{"formula": "cubic perovskite MoBaO₃", "sg": "Pm3̄m, no. 221", "case": "uniaxial strain ∥ [111]: -3%", "xc": "PBEsol+DMFT", "max. long-lived d moment (PM state) [μB]": 0.560, "highest instantaneous on-site magnetic moment of the d electrons [μB]": 1.792, "m*/m_band": 1.571}
{"formula": "SrPtP", "sg": "P63/mmc", "xc": "r²SCAN", "remark": "doubtful", "electrical resistivity at 300 K [micro-ohm cm]": 38.3}
{"formula": "NbCoRuSi2", "sg": "I-4m2", "xc": "PET-OMat-S (machine-learned potential)", "compression modulus [GPa]": 200}
{"formula": "NiLa₂Te", "sg": "R3̄m, no. 166", "xc": "GGA-PBEsol", "Debye temperature derived from elastic moduli [K]": 177.9}
{"formula": "Y₂GeO₅", "sg": "Cmc2₁, no. 36", "case": "-1% (001) biaxial strain", "xc": "r²SCAN", "lattice parameter a [Å]": 14.71, "cell length b [Å]": 5.416, "c-axis lattice parameter [Å]": 5.294, "density [g/cm³]": 5.204, "mean nearest-neighbour distance [Å]": 1.961, "min. Y–1NN distance [Å]": 2.182, "measured": "unstrained Y2GeO5 (phase not stated): density = 4.83 g/cm³"}
{"formula": "CsLiSnBr4Cl2", "sg": "C2", "xc": "PBEsol+D3(BJ)", "remark": "doubtful", "hole eff. mass (directional harmonic avg.) [m_0]": 3.091}
{"formula": "In2Ga2P3Sb", "sg": "R3m", "xc": "GGA-PBEsol", "remark": "without LO-TO splitting", "ω_max(Γ) [cm⁻¹]": 353}
{"formula": "SrTe", "sg": "P63/mmc", "case": "-2.4% uniaxial strain along [11-20]", "xc": "r²SCAN", "average transverse strain [%]": 0.623}
{"formula": "KLaO2", "sg": "P63/mmc", "xc": "r²SCAN", "remark": "without LO-TO splitting", "ω_max(Γ) [cm⁻¹]": 443}
{"formula": "GaInI₆", "sg": "C2, no. 5", "xc": "rVV10", "lowest Γ-point phonon frequency excluding acoustic modes (imaginary reported as negative) [cm⁻¹]": 37.69}
{"formula": "Hf2CSn MAX phase", "sg": "P63/mmc", "case": "+6.75% shear strain between [1-100] and [0001]", "xc": "GGA-PBEsol", "theoretical energy band gap [eV]": 0.00}
{"formula": "TiHf₂S₅Se", "sg": "Cm, no. 8", "case": "uniaxial strain ∥ [100]: +1.5%", "xc": "rVV10", "remark": "without LO-TO splitting", "ω_max(Γ) [cm⁻¹]": 325}
{"formula": "InAl4PAs4", "sg": "R3m", "case": "-0.75% uniaxial strain along [0001]", "xc": "GGA-PBEsol", "remark": "without LO-TO splitting", "ω_max(Γ) [cm⁻¹]": 431}
{"formula": "SrCa2Cd", "sg": "P4mm", "xc": "GGA-PBEsol", "lowest Γ-point phonon frequency excluding acoustic modes (imaginary reported as negative) [cm⁻¹]": 76.97, "ab-plane electron-phonon resistivity at 300 K [micro-ohm cm]": 26.14, "300 K lattice-scattering resistivity along c [micro-ohm cm]": 22.98, "λ": 0.266, "electronic mean free path at T = 300 K [nm]": 7.901}
{"formula": "Cd5ZnSe4Te2", "sg": "Cm", "xc": "Stillinger-Weber (force field)", "average volume per atom [A^3/atom]": 28.8}
{"formula": "Sc₂MgCSb", "sg": "P4/mmm, no. 123", "xc": "BEEF-vdW", "lowest Γ-point phonon frequency excluding acoustic modes (imaginary reported as negative) [cm⁻¹]": 127.4}
{"formula": "V₂Zr₄C₃", "sg": "P31m, no. 157", "xc": "SevenNet-l3i5 (machine-learned potential)", "formation energy [eV per atom]": -0.54}
{"formula": "NbTe₂", "sg": "P6₃/mmc, no. 194", "xc": "optB88-vdW", "average volume per atom [A^3/atom]": 28.3, "measured": "NbTe2 (C2/m): volume = 26.20 Å³/atom (diffraction)"}
{"formula": "CaKI₃", "sg": "R3̄, no. 148", "xc": "PET-OMat-S (machine-learned potential)", "formation energy [eV per atom]": -1.69}
{"formula": "Sn₂Cd₂SSe₃", "sg": "P3m1, no. 156", "xc": "rMS-RPBEl", "average volume per atom [A^3/atom]": 32.5}
{"formula": "Hf₂GeN", "sg": "P6₃/mmc, no. 194", "xc": "r2SCAN+rVV10", "density of electronic states g(E) within roughly 0.2 eV on either side of the Fermi level [states/eV per atom]": 0.330}
{"formula": "CaTaP2", "sg": "R-3m", "xc": "GGA-PBEsol", "single-crystal elastic constant C13 [GPa]": 76.14, "single-crystal elastic constant C33 [GPa]": 169.6, "single-crystal elastic constant C44 [GPa]": 89.85, "Drude plasma energy ħω_p averaged over directions [eV]": 4.311, "ab-plane unscreened plasma frequency [eV]": 4.851, "bare c-axis plasma frequency ω_p,c [eV]": 2.946}
{"formula": "Cd3Hg2Se5", "sg": "I-4m2", "case": "-1% uniaxial strain along [100]", "xc": "MACE-MPA-0+D3(BJ) (machine-learned potential)", "strain energy E_s [meV atom⁻¹]": 0.271, "σ (uniaxial, tension positive) [GPa]": -0.301}
{"formula": "AlAu₅", "sg": "P4/mmm, no. 123", "xc": "PET-OMAD-S (machine-learned potential)", "average volume per atom [A^3/atom]": 16.6}
{"formula": "BaCa2SeO6", "sg": "R-3", "xc": "PBE0", "theoretical energy band gap [eV]": 5.39}
{"formula": "Pb₄Sn₂SiO₈", "sg": "I4̄m2, no. 119", "xc": "GGA-PBEsol", "average volume per atom [A^3/atom]": 19.1}
{"formula": "Al₃Au₄", "sg": "I4/mmm, no. 139", "case": "sheared by +3.6% between the [110] and [001] axes", "xc": "HISS", "density of electronic states g(E) within roughly 0.2 eV on either side of the Fermi level [states/eV per atom]": 0.093, "strain energy E_s [meV atom⁻¹]": 4.007, "τ [GPa]": 2.240}
{"formula": "V₂RbCsN₄", "sg": "F4̄3m, no. 216", "case": "under uniaxial strain of +2% in the [110] direction, other dimensions fixed", "xc": "GGA-PBEsol", "lowest Γ-point phonon frequency excluding acoustic modes (imaginary reported as negative) [cm⁻¹]": 57.07}
{"formula": "Al₅Rh₄Ta", "sg": "P4/mmm, no. 123", "case": "in the unit cell of TaNi₄Al₅", "xc": "r2SCAN+rVV10", "theoretical energy band gap [eV]": 0.00}
{"formula": "Ni₄La₄As₂SbP", "sg": "Imm2, no. 44", "xc": "r²SCAN", "mean Sb–neighbor distance (3 nearest neighbors) [Å]": 2.547}
{"formula": "Ag2In2TeSe3", "sg": "C2", "xc": "HISS", "average volume per atom [A^3/atom]": 29.3}
{"formula": "WSi₃O₈", "sg": "Immm, no. 71", "xc": "HSE12", "remark": "doubtful", "hole eff. mass (directional harmonic avg.) [m_0]": 2.152}